Calculated properties

We ran DFT (LDA) on BaNa₂Nb₂O₇ (I4/mmm) and found that its average electron effective mass is 0.39 m0.
We ran DFT-r2SCAN on PbCdSnS3 (P3m1) and found that its reciprocal of the direction-averaged inverse hole effective mass is 0.456 m0.
When GaGeMg₄Pt₂ (P6̄m2) is calculated with DFT (LDA), the formation energy is -0.66 eV/atom.
We ran DFT-r2SCAN on Ba4SbO6 (R-3c) and found that its volume per atom is 18.7 Å3/atom.
We ran DFT-PBEsol on Au₂Ta (P6/mmm) and found that its volume per atom is 17.0 Å3/atom.
When C₁₃H₁₁Br₂N₂Sb (Cm) (+2% equibiaxial strain in (001), other strain components zero) is calculated with DFT-HSE06, the calculated VBM–CBM gap is 2.99 eV.
When C₂₀H₁₇ClN₂O₄ (P1) (under 1.5 GPa pressure) is calculated with DD-PBE0, the calculated minimum direct band gap is 5.199 eV.
We ran MACE-MPA-0 (machine-learned potential) on CoMnSi₂Zr (I4̄m2) (remark: without LO-TO splitting) and found that its ω_max(Γ) is 417 cm^-1.
When TiNbMo14 (Cmmm) is calculated with optPBE-vdW, the DOS near EF (about ±0.4 eV) is 0.611 states/eV per atom.
When CoSi₃Zr (Cmmm) is calculated with HSE03, the calculated VBM–CBM gap is 0.00 eV.
When Ca3Zn2Ga (P-3m1) (+0.5% biaxial strain in the (10-10) plane) is calculated with DFT-r2SCAN, the c-axis lattice parameter is 12.75 angstrom, the calculated density is 3.614 g/cm³, the average nearest-neighbor distance is 3.151 angstrom, the shortest Ca–X distance (X in the first shell) is 3.145 angstrom, the maximum distance from Ca to its first-shell neighbors is 3.230 angstrom and the perpendicular strain ε⊥ along the (101̄0) normal is -0.284 %.
We ran SevenNet-0 (machine-learned potential) on BaBrSbSr (R3m) (lattice parameters set to BaSrSbI values) and found that its polycrystalline shear modulus in the Voigt-Reuss-Hill approximation is 5.68 GPa, its E_Hill is 15.69 GPa, its C11 is 42.01 GPa, its C12 is 18.44 GPa, its C13 is 13.47 GPa and its C33 is 29.26 GPa.
When Nb3Ag (P4/nmm) is calculated with DFT-HSE06, the formation energy is 0.08 eV/atom.
When AlSb (Pa3̄) is calculated with DFT-r2SCAN, the formation energy is -0.12 eV/atom. In experiments on AlSb (zincblende, F-43m), the formation enthalpy is -50.2 kJ/mol (300 K).
We ran revTPSS on O₇SW₄ (R3) and found that its optical reflectivity at a wavelength of 589 nm is 55.02 %, its n(589 nm) is 1.930, its k at 589 nm is 2.929, its n(193 nm) is 2.056 and its k at 193 nm is 1.457.
We ran DFT-HSE06 on S₃Ti₂ (R3̄) (+1.5% uniaxial strain parallel to [112̄0]) and found that its volume per atom is 17.5 Å3/atom.
We ran rev-vdW-DF2 on SiIBr2 (C2/m) and found that its reciprocal of the direction-averaged inverse hole effective mass is 1.908 m0.
When AgMgS₄Zn₂ (Ama2) is calculated with DFT-PBEsol (remark: without LO-TO splitting), the ω_max(Γ) is 353 cm^-1.
When CuGeZr (P4/nmm) is calculated with MACE-MPA-0 (machine-learned potential), the volume per atom is 16.6 Å3/atom.
When Se₂SnZn (P3m1) is calculated with rev-vdW-DF2, the volume per atom is 27.9 Å3/atom.
We ran DFT-HSE06 on AlAu₂Zr (P6₃/mmc) (-2.4% equibiaxial strain in (0001), other strain components zero) and found that its calculated VBM–CBM gap is 0.00 eV.
We ran PBEsol+D3 on AlIn₆Sb₇ (R3m) (+1% uniaxial strain parallel to [0001]) and found that its volume per atom is 33.9 Å3/atom.
When Sc4AsSb2Bi (P2/m) (at 0.5 GPa) is calculated with DFT-r2SCAN, the cell parameter a is 7.107 angstrom, the cell parameter along the b axis is 4.096 angstrom, the c-axis lattice parameter is 7.136 angstrom, the calculated density is 5.992 g/cm³, the average nearest-neighbor distance is 2.861 angstrom and the shortest As–X distance (X in the first shell) is 2.814 angstrom.
We ran DFT-r2SCAN on Al₄CoMnNi₂ (P4/mmm) and found that its formation energy is -0.49 eV/atom.
When FeSn (P6/mmm) (on the lattice of FeGe) is calculated with DFT (LDA), the net magnetic moment μ is 0.54 Bohr magnetons per atom.
We ran DFT-PBEsol on F₅OV₂ (C2) (-3.6% equibiaxial strain in (001), other strain components zero) and found that its net magnetic moment μ is 0.38 Bohr magnetons per atom.
We ran r2SCAN+D4 on C₂₀H₁₈ (C2) and found that its volume per atom is 8.8 Å3/atom. In the lab, C20H18 (C2) shows a volume of 9.16 Å³/atom (130 K, diffraction).
When RhSn₂ (Fddd) is calculated with DFT-r2SCAN, the formation energy is -0.30 eV/atom.
We ran DFT-r2SCAN on CaPb3 (Pm-3m) (-3% biaxial strain in the (001) plane) (remark: without LO-TO splitting) and found that its ω_max(Γ) is 160 cm^-1.
We ran DFT-HSE06 on LaO₄V (I4₁/a) and found that its calculated minimum direct band gap is 4.886 eV.
We ran PET-OMAD-S+D3(BJ) (machine-learned potential) on AgCuHgS₄Si (I4̄) and found that its bulk modulus B0 is 81 GPa.
We ran DFT-PBEsol on MgS (P3m1) and found that its volume per atom is 22.6 Å3/atom. Experimentally, MgS (Fm-3m) has a volume of 17.61 Å³/atom (diffraction).